Computed values

Calculations on Hf2ZrSiO8 (P-42m) (on the lattice of Hf2ZrTiO8) with DFT (LDA) yield a calculated direct band gap of 3.664 eV.

With GW (G0W0 from r2SCAN), we obtain for Y3TaO7 (Cmcm) (+2.25% shear strain between [001] and [100]) a calculated direct band gap of 5.617 eV.

With HSE06+D3(BJ), we obtain for C20H10N4O2 (P-1) (at 2 GPa) a calculated direct band gap of 1.759 eV and a hole effective mass m<sub>h</sub>* harmonically averaged over directions of 2.492 m0.

Experimentally, unstrained PbO (P4/nmm) has a smallest direct gap of 2.84 eV (300 K, optical absorption). Calculations on alpha-PbO (P4/nmm, No. 129) (applied [100]–[001] shear of +6.75%) with DFT-HSE06 yield a calculated direct band gap of 3.248 eV.

Calculations on C<sub>12</sub>H<sub>8</sub>N<sub>2</sub>O<sub>4</sub> (P-1, No. 2) (pressurized to 1 GPa) with DFT (LDA) yield a calculated direct band gap of 2.121 eV.

As measured, AgAlS2 (I-42d) has a band gap of 3.13 eV (single crystal, room-temperature gap). Calculations on chalcopyrite AgAlS<sub>2</sub> with DFT-HSE06 yield a calculated direct band gap of 3.180 eV.

Calculations on C<sub>4</sub>H<sub>7</sub>I<sub>2</sub>NTe<sub>2</sub> (Cc, No. 9) (+3.6% uniaxial strain parallel to [001]) with r2SCAN+SOC yield a calculated direct band gap of 2.090 eV.

Calculations on MgCdPbHgSe<sub>4</sub> (I-4, No. 82) (pressurized to 3 GPa) with DFT-HSE06 yield a calculated direct band gap of 2.390 eV.

In experiments on GaS (P63/mmc), the smallest direct gap is 2.92 eV (modulated reflectance at room temperature). With DFT-HSE06, we obtain for GaS (Pnnm, No. 58) (starting from the P21/c structure) a calculated direct band gap of 3.236 eV.

With DD-r2SCANH, we obtain for C<sub>6</sub>H<sub>4</sub>F<sub>4</sub>Br<sub>2</sub>N<sub>2</sub> (P-1, No. 2) a calculated direct band gap of 7.180 eV.

Calculations on SrSO3 (P21/m) with HSE06@PBE yield a calculated direct band gap of 5.974 eV.

In the lab, unstrained GeSe (Pnma) shows a smallest direct gap of 1.15 eV (single crystal, room-temperature absorption). Calculations on alpha-GeSe (under biaxial strain of -3% in the (001) plane) with r2SCAN+rVV10 yield a calculated direct band gap of 1.028 eV.

With mBJ, we obtain for YGaO<sub>3</sub> (Pm-3m, No. 221) (keeping the LaGaO<sub>3</sub> lattice) a calculated direct band gap of 4.359 eV.

With B1WC, we obtain for CaHF (Pmmn, No. 59) a calculated direct band gap of 3.693 eV and a median optical excitation energy of 10.43 eV.

As measured, Pb5S2I6 (C2/m) has an optical gap of 2.0 eV (approximate value, reflection spectra). Calculations on Pb5S2I6 (C2/m) with DFT-HSE06 yield a calculated direct band gap of 2.459 eV.

In the lab, unstrained BaZrO3 (cubic perovskite, Pm-3m) shows a smallest direct gap of 4.89 eV (UV-visible transmittance). Calculations on cubic perovskite BaZrO<sub>3</sub> (under biaxial strain of -1% in the (110) plane) with HISS yield a calculated direct band gap of 5.760 eV.

With r2SCAN+D3(BJ), we obtain for CO2 (Pa-3) (at 2 GPa) a calculated direct band gap of 7.741 eV.

Calculations on HfSe<sub>3</sub> (P2<sub>1</sub>/m, No. 11) with DFT (LDA) yield a calculated direct band gap of 0.517 eV.

Calculations on ordered In<sub>0.5</sub>Ga<sub>0.5</sub>P<sub>0.5</sub>As<sub>0.5</sub> (Pmm2, No. 25) (under biaxial strain of +1.6% in the (001) plane) with M08-SO yield a calculated direct band gap of 2.597 eV.

With DFT-PBEsol, we obtain for Hg2Pb3S4Se (I-4m2) a calculated direct band gap of 0.820 eV.

With r2SCAN+D3(BJ), we obtain for C<sub>36</sub>H<sub>30</sub>N<sub>4</sub> (P-1, No. 2) (remark: doubtful: the cell isn't fully relaxed) a calculated direct band gap of 0.698 eV.

Calculations on Sc<sub>5</sub>InN<sub>6</sub> (P4/mmm, No. 123) with PBEsol0 yield a calculated direct band gap of 1.789 eV.

With DD-r2SCANH, we obtain for Mg<sub>2</sub>PbZnTe<sub>4</sub> (Pm, No. 6) a calculated direct band gap of 2.351 eV and a median optical excitation energy of 4.973 eV.

With DFT-HSE06, we obtain for BaZn2P2 (P-3m1) a calculated direct band gap of 1.784 eV.

With DFT-HSE06, we obtain for ordered Cd<sub>0.8</sub>Mg<sub>0.2</sub>Se<sub>0.1</sub>S<sub>0.1</sub>Te<sub>0.8</sub> (P1, No. 1) (pressurized to 6 GPa) a calculated direct band gap of 2.046 eV.

Calculations on Ga2Al3AsSb4 (Cm) (+2% uniaxial strain along [010]) with DFT-HSE06 yield a calculated direct band gap of 1.048 eV, a strain energy of 3.369 meV per atom and a uniaxial stress (tension positive) of 1.754 GPa.

With DD-RSH-CAM, we obtain for BaZn<sub>2</sub>O<sub>3</sub> (Immm, No. 71) (keeping the SrZn<sub>2</sub>O<sub>3</sub> lattice) a calculated direct band gap of 5.048 eV.

Calculations on CaLa<sub>2</sub>O<sub>4</sub> (Fd-3m, No. 227) (keeping the CaLu<sub>2</sub>O<sub>4</sub> lattice) with MN15 yield a calculated direct band gap of 6.606 eV.

Calculations on C<sub>22</sub>H<sub>4</sub>F<sub>8</sub>O<sub>2</sub> (P-1, No. 2) (pressurized to 4 GPa) with r2SCAN+D3(BJ) yield a calculated direct band gap of 1.857 eV.

Calculations on Cd<sub>2</sub>Zn<sub>4</sub>STe<sub>2</sub>Se<sub>3</sub> (Cm, No. 8) (under biaxial strain of -1% in the (001) plane) with DFT-HSE06 yield a calculated direct band gap of 1.807 eV, a strain energy of 2.045 meV per atom and a ⟨σ<sub>∥</sub>⟩ (tension positive) of -1.087 GPa.

Calculations on Cu2SO4 (P2/c) with DFT (LDA) yield a calculated direct band gap of 1.004 eV.

Calculations on Ga<sub>2</sub>F<sub>3</sub> (C2/m, No. 12) (pressurized to 4 GPa) with PBEsol0 yield a calculated direct band gap of 4.320 eV.